DFT results

At the HSE06 level, Cu2Ga2SeS3 in C2 shows a calculated band gap of 1.96 eV. Experimentally, CuGaS1.5Se0.5 (alloy, I-42d) has a band gap of 2.29 eV (experimental value quoted from Samanta). According to WC, Li2ClI in I-42d has a calculated band gap of 4.33 eV.